KCd4As3 (R-3m): calculated and measured properties

### Lattice constant a
| source | value | notes |
|---|---|---|
| expt. | 4.471 Å | 200 K, diffraction |
| r2SCAN | 4.499 Å | calculated |

### Volume
| source | value | notes |
|---|---|---|
| expt. | 25.91 Å³/atom | 200 K, diffraction |
| r2SCAN | 26.42 Å³/atom | calculated |
| PBE | 27.36 Å³/atom | calculated |
| r²SCAN+rVV10 | 25.84 Å³/atom | calculated |
| PET-OMAD-S (machine-learned potential) | 25.68 Å³/atom | calculated |
| PBEsol | 25.69 Å³/atom | calculated |

### Lattice constant c
| source | value | notes |
|---|---|---|
| expt. | 36.069 Å | single crystal, X-ray diffraction |
| expt. | 35.91 Å | 200 K, diffraction |
| r2SCAN | 36.19 Å | calculated |